With PBE, we obtain for TaSiC2 in Pm (-1.5% uniaxial strain along [001]) a cell volume per atom of 12.3 A^3/atom.
With PBE, we obtain for Au4Ag in C2/m (+1% uniaxial strain along [010]) a density of states within about 0.2 eV of the Fermi energy of 0.270 states/eV per atom.
Calculations on ordered Sn1.5Ge0.5C in P3m1, no. 156 (at 12 GPa) with PET-OMAD-S (machine-learned potential) yield a cell volume per atom of 17.3 A^3/atom.
With PBEsol, we obtain for a sheet of CoBr2 a density of states within about 0.2 eV of the Fermi energy of 1.617 states/eV per atom, a DOS spin polarization near EF of -89.79 % and a maximum local spin moment of 2.361 μB.
With PBE, we obtain for ordered PbZr0.5Hf0.5O3 in P4mm, no. 99 (+1% biaxial strain in the (001) plane) a cell volume per atom of 14.9 A^3/atom.
Calculations on Gd3AlC in Pm-3m (+1% biaxial strain in the (001) plane, other dimensions held) with LDA (remark: doubtful) yield a density of states within about 0.2 eV of the Fermi energy of 0.522 states/eV per atom and a DOS spin polarization near EF of -19.69 %.
With PBE, we obtain for B2 RhFe a cell volume per atom of 13.6 A^3/atom. Experiment gives it a volume of 13.41 Å³/atom (diffraction).
Calculations on Zr2HfGeO8 in Cm, no. 8 with GLLB-SC (remark: doubtful) yield a hole effective mass mh* harmonically averaged over directions of 5.566 m_e.
With r²SCAN+rVV10, we obtain for YTeCl in P6_3mc, no. 186 a cell volume per atom of 31.0 A^3/atom.
Calculations on Ba3TaTi2O9 in P4/mmm, no. 123 (+2% uniaxial strain along [110]) with PBE yield a mean ε_trans of -0.504 %.
With PBEsol, we obtain for BaPbHfZrO6 in Pmmm, no. 47 (+2% uniaxial strain along [010]) (remark: doubtful) a hole effective mass mh* harmonically averaged over directions of 1.524 m_e.
Calculations on PbFe2TiO6 in R3, no. 146 with PW91 (remark: doubtful: it includes the strain energy of another functional's geometry) yield an E_f of -1.84 eV per atom.
With PBE+U+D3(BJ)-ATM, we obtain for BaSc2TiO6 in R32, no. 155 a cell volume per atom of 13.2 A^3/atom.
Calculations on AgCuCl2 in P3m1, no. 156 with r²SCAN yield an electron effective mass of 0.26 m_e.
Calculations on RbCoZn3F9 in P1, no. 1 with PBE+U yield a cell volume per atom of 18.7 A^3/atom.
With PBE, we obtain for MnPd in C2/m, no. 12 (at 3 GPa) a density of states within about 0.4 eV of the Fermi energy of 0.733 states/eV per atom and a maximum local spin moment of 3.506 μB. Experimentally, MnPd (CuAuI type, P4/mmm) at ambient pressure has an ordered moment of 4.4 μB (for Mn, 298 K, neutron diffraction).
With r²SCAN, we obtain for B1 ScAs a B0 of 92 GPa.
Calculations on MgSnS3 in R3m, no. 160 with rev-vdW-DF2 yield a cell volume per atom of 21.4 A^3/atom.
With PBE, we obtain for Ba3Sn2RuO9 in P-3m1, no. 164 a magnetic moment of 0.13 μ_B/atom.
Calculations on AlAs (+1.6% biaxial strain in the (110) plane) with PBE (remark: doubtful) yield an electron effective mass of 0.33 m_e. Experiment gives unstrained AlAs (F-43m) an electron mass of 0.71 m_e (low temperature).
Calculations on Al4Sb3N in P-43m (on the lattice of Ga4Sb3N) with r²SCAN (remark: without LO-TO splitting) yield a highest Γ-point phonon frequency of 457 1/cm.
Calculations on Ge3Si8C in Cm (-4.5% uniaxial strain along [100], other dimensions held) with PBEsol yield a density of states within about 0.4 eV of the Fermi energy of 0.099 states/eV per atom, an E(ε) − E(0) of 12.59 meV/atom and an axial stress under uniaxial loading (tensile positive) of -4.564 GPa.
With LDA, we obtain for 1T-HfS2 a stiffness matrix element C33 of 50.09 GPa, a stiffness matrix element C44 of 15.69 GPa and a Hill-averaged Poisson ratio of 0.203.
With LDA, we obtain for NbW2Mo3 in C2/m, no. 12 a density of states within about 0.2 eV of the Fermi energy of 0.482 states/eV per atom.